Calculated properties

WC run on B20 NiSi (P213), (001) surface, 9.0 Å film finished: work function φ = 4.78 eV; vs experimental value: NiSi (Pnma): work function 4.84 eV (approximate value)
DFT (PBEsol) run on hcp cobalt metal, (10-10) face, 6.4 Å slab finished: work function φ = 4.85 eV; vs experimental value: Co (P63/mmc): work function 5 eV (approximate mid-value of reported values)
rVV10 run on ScSn2SbSe5 (P3m1) finished: formation enthalpy = -0.72 eV/atom
HSE06 hybrid DFT run on BiSbTe₃ (R3m), two-dimensional structure, 1 layer thick (remark: doubtful) finished: conduction band minimum below the vacuum level = 4.13 eV
HSE06@PBE run on HfSSe (P2₁/m), two-dimensional structure, N = 3 layers finished: conduction band minimum below the vacuum level = 4.71 eV
SevenNet-l3i5 (machine-learned potential) run on InGa5As2PSb3 (Cm) finished: modulus of rigidity (Hill average) = 23.56 GPa, isotropic Young's modulus in the Voigt–Reuss–Hill (VRH) scheme = 60.26 GPa, ω_max(Γ) of the simulation cell = 319.9 1/cm, energy relative to the composition-weighted average of InGa₅As₃Sb₃ and InGa₅P₃Sb₃ in their Cm forms = -1.442 meV/atom
DFT (PBE) run on α-LiGaO2 (R-3m) finished: mean atomic volume = 9.2 Å³/atom; vs experimental value: LiGaO2 (Pna21): volume 10.75 Å³/atom (diffraction)
DFT (PBEsol) run on zinc-blende indium monophosphide, (110) face, 10.5 Å slab finished: conduction band minimum below the vacuum level = 4.30 eV; vs experimental value: electron affinity 4.38 eV (single crystal, (110) face, photoelectric threshold minus gap)
r2SCAN meta-GGA run on NbWTe₄ (P-6m2), I-for-Te substitution (next to 3 W), 1/16 substitution (remark: doubtful: it includes the strain energy of another functional's geometry) finished: substitutional energy = 0.62 eV
r2SCAN meta-GGA run on ThCo₂ (P6/mmm) finished: computed energy gap = 0.00 eV
DFT (PBEsol) run on LaScGe (I4/mmm), (100) face, 6.5 Å slab finished: γ_surf = 1.27 J/m2
DFT (PBE) run on SnGeSSe (R3m), neutral interstitial Se, supercell size: 28 atoms, reference: pure elements (remark: doubtful: it includes the strain energy of another functional's geometry) finished: defect formation enthalpy ΔHf = 1.81 eV
HSE06@PBE run on hafnium zirconate (Pmmn), (100) face, 5.3 Å slab finished: computed energy gap = 4.26 eV
DFT (PBE) run on In₂Al₃Ga₃N₂As₆ (C2) finished: ⟨dNN⟩ for Ga = 2.151 Å, ⟨dNN⟩ for Al = 2.075 Å
DFT (PBE) run on rhombohedral elemental bismuth, (11-20) face, 11.5 Å slab finished: work function φ = 4.22 eV; vs experimental value: Bi (A7, R-3m): work function 4.36 eV (photoelectric)
DFT (PBEsol) run on ScGaO₃ (R3c), (11-20) face, 7.7 Å slab finished: conduction band minimum below the vacuum level = 3.86 eV